DFT results

Formula	Space group	System	experimental value	Functional	Remark	Result
α-Al2O3	#167	As-for-Al substitution (As_Al), charge -1, spin 1/2, about C3 symmetry, nucleus: O with 3 Al at 1.82 to 1.92 Å and 1 As at 1.98 Å, 1.98 Å from the atom with the most spin, mean of 3 alike	-	hybrid DFT (HSE06)	-	Fermi contact hyperfine coupling a_iso of ¹⁷O 3.41 MHz; anisotropic part b of the ¹⁷O hyperfine interaction (A∥ = a_iso + 2b) -4.93 MHz; ¹⁷O NQCC 1.71 MHz; EFG asymmetry parameter η 0.86; integrated spin magnetization in the atom's Voronoi volume 0.029 electrons; PAW-sphere p spin population of the atom 0.012 electrons
gaseous MoCl2(OEt)⁻	-	quintet, anion of: dichloro(ethoxo)molybdenum	-	ωB97X-D3(BJ)	-	distance from the Mo centre to the nearest ligand Cl atom 2.415 Å; longest Mo(center)–Cl(ligand) distance 2.422 Å; interatomic distance d(Mo-O) 1.969 Å; θ_Cl-Mo-Cl 147 °; narrowest Cl–Mo–O angle 97 °; widest Cl–Mo–O angle 116 °
hydroxylated α-cristobalite SiO2(101) with 4.9 single silanols per nm²	-	reaction O-Si(nPr)(OMe)2* + H2O + H2O → O-Si(nPr)(OH)(OMe)* + MeOH + H2O (co-reactant's ligand exchange; following O-H* + Si(nPr)(OMe)3 → O-Si(nPr)(OMe)2* + MeOH; the grafted Si is bonded to one O of the surface), surface supercell of 1.63 nm²	-	RPBE//r2SCAN+rVV10	not checked against measurements	coadsorption energy Eco-ads of both molecules before they react, negative if bound -0.55 eV; reaction energy with both reactants and products at infinite separation -0.26 eV; overall reaction energy at the best site found, separated reactants to separated products -0.17 eV; reaction energy to the adsorbed product state, referenced to the separated reactants, before desorption -0.32 eV; desorption energy E_des of both volatile products 0.05 eV
Rh	Fm-3m	free-standing 0.98 nm diameter [100] nanowire, 21 atoms per repeat	-	PBEsol on rescaled r2SCAN geometries	functionals differ widely on its moments	DOS at EF 1.52 states/(eV atom)
CH3CHCH2(ads) → CH3CCH2(ads) + H(ads) on Al-terminated γ-TiAl(110)	-	-	-	rev-vdW-DF2	not checked against measurements	reaction energy with each species adsorbed separately -0.47 eV
amorphous Si2N2O with 1.7 NH2, 3.4 OH and 3.4 NH per nm²	-	reaction O-H* + Hf(NMe2)4 → O-Hf(NMe2)3* + HNMe2 (with further changes of bonds; Hf(NMe2)4 = tetrakis(dimethylamido)hafnium), 1.18 nm² cell, gas at 10 Pa	-	transition-state theory on optB88-vdW//r2SCAN+rVV10	r2SCAN+rVV10 missed its lab check on sticking probabilities; crowded by its periodic images; its edge-sharing tetrahedra may be unusually reactive; one patch of a glass that a learned potential made; the adsorbed molecule has a nearly broken bond; the slab has a lower form; with estimated vibrations	Arrhenius activation energy of the reaction from the adsorbed state at 250 °C 0.04 eV; common logarithm of the forward reaction rate coefficient (per second, from the adsorbed state) at 250 °C 10.9
CaPdSn2	Cmcm	axes a < c < b	a = 4.427, b = 11.138, c = 7.456 Å (X-ray diffraction, on the paper's own axes)	DFT (r2SCAN)	-	unit cell dimension a 4.449 Å; unit-cell parameter b 11.235 Å; c-axis lattice parameter 7.439 Å
N at a (11-23)[1-100] STGB in hcp Ru	-	solute concentration per unit boundary area: 1.21 nm⁻²	-	RPBE	the same calculation in r2SCAN missed its lab check	E_seg at the most stable site (reference: most stable site in bulk Ru, negative = bound) -1.42 eV
the bcc Mo(110) / about 7 Å of melt-quenched MoO2 / bcc W(110) junction	-	the lowest in energy of 3 small samples, listed from the bottom up, strained by up to 0.3%, close-packed rows parallel	-	RPBE	the same calculation in r2SCAN missed its lab check; a learned potential made the glass; the film has reacted with the leads	rigid work of separation at the weakest rigid cut 1.52 J m-2; relaxed W_sep, weakest rigid-cut plane 0.24 J m-2; rigid W_sep between the lower Mo and the MoO2 5.41 J m-2; rigid W_sep at the MoO2/upper W interface 8.19 J m-2
gaseous ReF4⁻	-	triplet, anion of: rhenium tetrafluoride	-	ωB97M-V//ωB97X-D3(BJ)	a ground state's spin is unsure	electronic spin-state splitting E_quintet − E_triplet 0.01 eV
adlayer of Cp on Si-terminated PtSi(011) (axes b < a < c)	-	A = 1.58 nm²	-	RPBE//rev-vdW-DF2	not checked against measurements	average formation energy per adsorbate with respect to CH4 and H2 gases, 0.6 adsorbates/nm² 6.20 eV; average formation energy per adsorbate with respect to CH4 and H2 gases, 1.3 adsorbates/nm² 6.20 eV; average formation energy per adsorbate with respect to CH4 and H2 gases, 1.9 adsorbates/nm² 6.24 eV; average formation energy per adsorbate with respect to CH4 and H2 gases, 2.5 adsorbates/nm² 6.30 eV; average formation energy per adsorbate with respect to CH4 and H2 gases, 3.2 adsorbates/nm² 6.38 eV; average formation energy per adsorbate with respect to CH4 and H2 gases, 3.8 adsorbates/nm² 6.48 eV
HfBr3 → HfBr2 + Br (gas phase)	-	-	-	r2SCAN-D4//ωB97X-D3(BJ)	not checked against measurements	ΔE_diss(0 K) 4.74 eV
trigonal Ta2N	#162	F bound to the Ta vacancy, F uptake from HF with H2 evolution, at a site bordered by 3 Ta and 3 N, counting the cost of creating the vacancy by moving one Ta to its elemental phase	-	RPBE on rescaled r2SCAN geometries	not checked against measurements	dissolution energy neglecting zero-point vibrations 2.65 eV; dissolution energy with r2SCAN zero-point correction 2.61 eV
F-terminated β-Ga2O3(010) (11.6 F/nm²)	-	reaction Ga(acnac)* + 2 F* → Ga vacancy + GaF2(acnac)(g) (acnac = 4-iminopent-2-en-2-olate) at a top Ga atom (originally bonded to 3 F and 2 O), cell area 1.37 nm²	-	ωB97M-V//r2SCAN+rVV10	not checked against measurements; the surface is metastable, as it has a lower form	E_des of the etch product 5.14 eV
clean Cu(111) surface	-	reaction tBuCOOH → O2CtBu* + H* (by O-H scission; tBuCOOH = pivalic acid), at a gas pressure of 10 Pa, in a 0.88 nm² simulation cell	-	transition-state theory on rev-vdW-DF2//r2SCAN+rVV10	this method missed its lab check on sticking probabilities	Arrhenius activation energy of the reaction from the adsorbed state at 250 °C 0.54 eV; common logarithm of the forward reaction rate coefficient (per second, from the adsorbed state) at 250 °C 7.7; log10(k_−1/s⁻¹) for the reverse step at 250 °C 4.6; base-10 logarithm of the reactive sticking coefficient, 250 °C -4.3
a-In–Ga–Zn–O with cation ratio In:Ga:Zn = 1:3:2	-	Zn atom (neighbours O at 1.88, 2.02, 2.09 and 2.09 Å; H at 1.77 Å; nearest metal Ga at 2.88 Å; 1.77 Å from the defect) at interstitial H (charge 0; as H on metal; nearest metals Zn at 1.8 Å, Ga at 2.4 Å, Ga at 2.6 Å, Ga at 3.1 Å and Ga at 3.3 Å)	-	LAK on r2SCAN geometries	a learned potential made the glass; this form is never the stable one in HSE06	s-channel spin population in the atom's projector augmented-wave sphere -0.013 electrons; atomic p spin population (PAW sphere) 0.010 electrons; d component of the site-projected spin magnetisation (PAW sphere) 0.078 electrons
cubic BN	#216	O-for-N substitution (O_N), spin state with total moment 1 μB for defect charge 0 and 0 μB for defect charge -1	-	DFT (r2SCAN)	one charge is never the lowest (negative U); such barriers missed their lab check, and real ones can be far lower	classical electron capture barrier at charge 0 from the configuration coordinate diagram 0.45 eV
reaction of [MnF(H2O)5]⁺ with F⁻ in water to give dissolved [MnF2(H2O)4] and H2O	-	-	-	LC-ωPBE-D3(BJ)/SMD//B3LYP-D4 with no outer waters	the same calculation in ωB97M-V/SMD missed its lab check; the method's mean absolute error on like measurements is 8.8 log units	common logarithm of the equilibrium binding constant at 25 °C 9.9
the reaction MoO2Br2* → MoO2Br* + Br* on Mo(110) precovered with 10.7 Si per nm²	-	1.12 nm² cell	-	harmonic transition-state theory on rev-vdW-DF2	this method missed its lab check on clean surfaces' barriers; an adsorbed state may be short-lived; no saddle, as the path falls straight to the products; may be too fast, as any rise to the separated fragments isn't counted	log10 k_fwd (s⁻¹) at 200 °C 12.9; log10 k_fwd (s⁻¹) at 300 °C 12.9; log10 k_fwd (s⁻¹) at 400 °C 12.8
a-In–Ga–Zn–O with cation ratio In:Ga:Zn = 1:1:4	-	O atom (bonded to 3 In and 1 Zn; 3.35 Å from the defect) at an O vacancy (charge +2; the missing O was bonded to 2 In and 2 Zn; nearest metals Zn at 2.4 Å, In at 2.4 Å, In at 2.4 Å, Zn at 2.9 Å and Zn at 3.4 Å)	-	LAK on r2SCAN geometries	such values missed their lab check; a learned potential made the glass	nuclear quadrupole coupling constant C_Q of ¹⁷O -2.37 MHz
polar orthorhombic (Pca21) ZrO2	-	(001) film at -1% in-plane biaxial strain, single-domain switching via the tetragonal structure	-	r2SCAN+rVV10	-	average anion displacement relative to the cations 0.594 Å; effective charge of an anion over its travel -2.01 e
amorphous In-Zn oxide (In:Zn = 1:1)	-	Zn atom (bonded to 5 O; 3.67 Å from the defect) at interstitial H (charge +1; as a hydroxyl; nearest metals In at 2.6 Å, Zn at 2.6 Å, In at 2.7 Å, In at 2.9 Å and In at 3.0 Å)	-	DFT (r2SCAN)	not checked against measurements; a learned potential made the glass; includes a lasting rearrangement of the glass; without the cell's charged background, about 0.2 eV higher per unit of positive charge; with the core hole its sign may differ	initial-state ΔBE(Zn 1s) vs. the Zn mean in the defect-free film 0.21 eV; initial-state Zn 1s core-level binding energy shift relative to the same atom in the defect-free structure 0.23 eV
gaseous Ge(NHMe)(NEtMe)	-	name: (ethylmethylamido)(methylamido)germanium	-	ωB97M-V//ωB97X-D3(BJ)	the ion is at best metastable	proportion of Ge 4p character in the extra electron's orbital in the optimised anion structure 83 %; proportion of N 2p character in the extra electron's orbital in the optimised anion structure 8 %; fraction of the excess-electron orbital not spanned by the occupied free-atom shells at the anion equilibrium geometry 4 %; r_rms (added-electron orbital, anion at its optimized geometry) 2.4 Å
gas-phase reaction TaCl4(NHEt) → TaCl4 + NHEt	-	-	-	a collision-limit estimate on r2SCAN-D4//PBE0-D3(BJ)	not checked against measurements	log₁₀ of the upper-bound high-pressure-limit rate coefficient in s⁻¹ at 200 °C -15.9; log₁₀ of the upper-bound high-pressure-limit rate coefficient in s⁻¹ at 300 °C -9.8; log₁₀ of the upper-bound high-pressure-limit rate coefficient in s⁻¹ at 400 °C -5.5
amorphous In-Ga-Zn oxide (In:Ga:Zn = 1:2:1)	-	Zn atom (bonded to 3 O; to 4 O without the defect; 2.89 Å from the defect) at interstitial H (charge -1; as a hydroxyl; nearest metals Ga at 2.4 Å, Zn at 2.5 Å, Zn at 2.5 Å, In at 2.6 Å and Ga at 2.8 Å)	-	HSE06 on r2SCAN geometries	such values missed their lab check; a learned potential made the glass; metals trap two of the electrons, and in HSE06 such forms are almost never as stable as charge +1	⁶⁷Zn NMR quadrupolar coupling parameter C_Q 17.8 MHz
the sublimation MoOF4(s) → MoOF4(g)	-	chain structure, space group P21/c, 8 formula units per primitive cell	-	r2SCAN-D4//rev-vdW-DF2	the same calculation in rev-vdW-DF2 missed its lab check on differences between like compounds	sublimation energy excluding zero-point and thermal contributions 72.9 kJ/mol; subl. enthalpy (298 K) 68.1 kJ/mol; D4 dispersion contribution to the static sublimation energy 20.5 kJ/mol
Si(100) slab with F surface coverage of 5.1 atoms per square nanometre, built from the bare p(2×2) surface with buckled dimers	-	reaction HF(g) → F(surface) + 1/2 H2(g), cell area 1.18 nm²	-	r2SCAN+rVV10	this method missed its lab check on metals	integral reaction energy at this coverage, averaged from zero coverage -2.06 eV
amorphous HfO2 with 6.7 OH groups/nm²	-	Si atom (in Cl5Si2; bonded to 3 Cl and Si) of reacted Si2Cl6 (split into Cl5Si2 (on O) and Cl (with no bond to the surface)), coverage = 0.84/nm2	-	r2SCAN+rVV10	one small patch, and a learned potential made the glass; other products may be lower	d_min(Si–Cl) 2.04 Å; longest Si-Cl bond distance 2.07 Å; silicon–silicon bond length 2.36 Å; vertical offset Δz from the highest non-H atom of the pre-adsorption surface 0.6 Å
free-standing Hf0.5Zr0.5O2 slab (parent phase: tetragonal P42/nmc, orientation: (110), cation layers: 8)	-	3.6 × 3.6 × 5.2 Å cell setting, Hf/Zr ordered in alternate layers, 2 O removed per 26 Å² of each surface and 2 F added per atom removed	-	HSE06 on r2SCAN+rVV10 geometries	not checked against measurements; it may have no barrier to the lower form; only metastable; the k-mesh can miss a band edge	electron affinity (EA) from the bulk conduction band minimum, higher-vacuum-level face 3.10 eV; Eea relative to the bulk conduction-band edge (face with the lower vacuum energy) 3.02 eV
h-BN on monolayer MoS2	-	N atom (bonded to 3 B at 1.44 Å; 1.8 Å into the h-BN from the interface) in a stack	-	HSE06 on HSE06+D3(BJ) geometries	one small model of the interface	IAO partial charge on N in the ground state -0.46 e
3-layer stack of GaSe in AbbA CaaC AccA stacking	-	atomic planes listed from the bottom, A/B/C for anions and a/b/c for cations	-	DFT (LDA)	not checked against measurements	interlayer spacing between layers 1 and 2 from the bottom (nearest atomic planes) 3.096 Å; interlayer spacing between layers 2 and 3 from the bottom (nearest atomic planes) 3.144 Å
a-In–Ga–Zn–O with cation ratio In:Ga:Zn = 4:1:1	-	O atom (bonded to 1 In, 1 Ga and 2 Zn; 3.36 Å from the defect) at an O vacancy (charge +2; the missing O was bonded to 3 In and 1 Zn; nearest metals In at 2.4 Å, In at 2.4 Å, In at 2.5 Å, Zn at 2.5 Å and Zn at 3.2 Å)	-	LAK on r2SCAN geometries	such values missed their lab check; a learned potential made the glass	nuclear quadrupole coupling constant C_Q of ¹⁷O 2.01 MHz